First-principles data

Task: estimate the DFT-LDA result for ScRhSnAl4 (space group P4/mmm).
Answer: theoretical band gap 0.0 eV

Q: What does DFT (PBEsol) give for Li2OsRuF12 (space group C2)?
A: The volume is 12 Å³ per atom.

Q: What does PET-OMat-S (machine-learned potential) give for Fe8Ag (space group I4/mmm)?
A: The bulk modulus is 139 GPa.

Q: What does vdW-DF-C09 give for In8N3As4Sb (space group P3m1) (remark: doubtful: it includes the strain energy of another functional's geometry)?
A: The energy of formation is 0.1 eV per atom.

Q: What does vdW-DF3-opt1 give for C4Cl6 (space group C2/m) (at 6 GPa)?
A: The volume is 17 Å³ per atom.

Task: estimate the WC result for Y2FeO4 (space group I4/mmm) (at 6 GPa).
Answer: net moment 0.4 μB per atom

Task: estimate the PET-MAD-S 1.6 (machine-learned potential) result for Ti2Pd3NiGe3 (space group Amm2) (-0.75% biaxial strain in the (001) plane).
Answer: energy relative to the unstrained cell 1.211 meV/atom and mean in-plane stress, positive in tension -1.723 GPa

Task: estimate the DFT (r2SCAN) result for ZnSe (zinc selenide) (space group R3m) (+1.5% biaxial strain in the (0001) plane, other dimensions held).
Answer: mean electron mass 0.12 electron masses
Experimentally, unstrained ZnSe (F-43m) has an electron mass of 0.13 m_e.

Q: What does DFT-LDA give for AgSnBi (space group P-43m) (remark: doubtful: it includes the strain energy of another functional's geometry)?
A: The energy relative to the F-43m order is -3.485 meV/atom.

Q: What does DFT (r2SCAN) give for TaAg2Al2Ge (space group I4/mmm)?
A: The energy of formation is 0.0 eV per atom.

Q: What does BEEF-vdW give for Mo2In2C (space group P63/mmc)?
A: The volume is 17 Å³ per atom.

Q: What does DFT (r2SCAN) give for MnFe3Co3Pt (space group Pmm2) (+2.4% biaxial strain in the (010) plane, other dimensions held)?
A: The mean distance to the nearest neighbour is 2.506 Å, the shortest distance from Co to its first shell of neighbours is 2.412 Å and the longest distance from Co to its first shell of neighbours is 3.078 Å.